Within GGA-PBEsol, the Cs5ClBr4(100) surface [I4/m, no. 87] (film thickness 22.6 Å) is found to have a specific surface energy of 0.1 J m-2.
Within GGA-PBEsol, the NbP(110) surface [I41md, no. 109] (film thickness 5.9 Å) is found to have a work function φ of 3.9 eV.
Phosphorus incorporated on the carbon sublattice (site 1 of 3) in SnSi4C5 [I-4m2, no. 119] (1 of 25 replaced) was studied in GGA-PBE, where its a equals 3.207 Å, its cell parameter along the c axis equals 22.90 Å, its average of the 4 shortest interatomic distances from the doping site equals 2.198 Å and its volume change per atom equals 2.143 %.
Within MACE-MPA-0 (machine-learned potential), ε-Cu3Sb is found to have an E_form of 0.1 eV atom⁻¹. In experiments on Cu3Sb (phase not stated), the formation enthalpy is -2.5 kcal/mol (298 K).
Within PET-OMat-S+D3(BJ) (machine-learned potential), GaAlP2 [R3m, no. 160] is found to have a cell volume per atom of 20 Å³/atom.
Within r²SCAN+SOC, a neutral W interstitial in vacancy-ordered double perovskite Rb2WCl6 [Fm-3m] (36-atom cell) (remark: doubtful: the average over energy may be far from the value at the Fermi level itself, and can even change the other way) is found to have a density of electronic states g(E) within roughly 0.4 eV on either side of the Fermi level of 0.600 states/eV per atom.
the MgCdTe2(11-20) surface [R3m, no. 160] (film thickness 9.2 Å) was studied in HSE06@PBE, where its computed min. direct gap equals 2.598 eV.
Within GGA-PBEsol, the (11-20) surface of Si2GeSn [P3m1] (8.2 Å film, hydrogen-capped) (remark: doubtful: it includes the strain energy of another functional's geometry) is found to have an excess energy per unit surface area vs. the bulk and free H2 molecules of 0.212 J m-2.
Within GGA-PBE, fluorite-type AuIn2 is found to have an a of 6.685 Å, a ρ_calc of 9.485 g/cm3, a ⟨d_NN⟩ of 2.895 Å and a shortest nearest-neighbor distance of 2.895 Å. In experiments on AuIn2 (Fm-3m), a = 6.51 Å (CaF2 type) and the density is 10.3 g/cm³.
Within GGA-PBEsol, MgV2O6 [C2/m, no. 12] is found to have a cell volume per atom of 13 Å³/atom. In the lab, it shows a volume of 11.28 Å³/atom (diffraction).
Within GGA-PBEsol, the Li3YBi2(10-10) surface [P-3m1, no. 164] (film thickness 8.1 Å) is found to have a computed min. direct gap of 0.301 eV.
Within optB88-vdW, NiAs-type PtSn [P63/mmc, no. 194] is found to have a density of electronic states g(E) within roughly 0.2 eV on either side of the Fermi level of 0.374 states/eV per atom and an average Fermi velocity of 9.509 10⁵ m/s.
Within LDA, Ge2SnSiO8 [P1] (remark: doubtful) is found to have a directionally averaged hole effective mass (harmonic mean) of 3.687 m₀.
Within r²SCAN+rVV10, zinc incorporated on the aluminum sublattice (site 3 of 4) in TiMoAl4 [Amm2, no. 38] (1 of 24 replaced) (remark: doubtful: it includes the strain energy of another functional's geometry) is found to have a substitution energy of 0.3 eV.
B1 PbTe was studied in WC, where its computed electronic band gap equals 0.5 eV. As measured, it has a band gap of 0.31 eV (cubic, 298 K).
Within HSEsol, a 2D sheet of BiTeCl [P63mc, no. 186] (number of layers: 2) (remark: doubtful) is found to have an E_vac − E_VBM of 7.4 eV.